Calculated properties

When double perovskite Ba2InTaO6 is calculated with r²SCAN, the density is 7.703 g cm⁻³, the ⟨dNN⟩ is 2.199 Å, the a is 8.314 Å and the average In-site bond length (6 nearest neighbors) is 2.164 Å. As measured, it has a = 8.281 Å.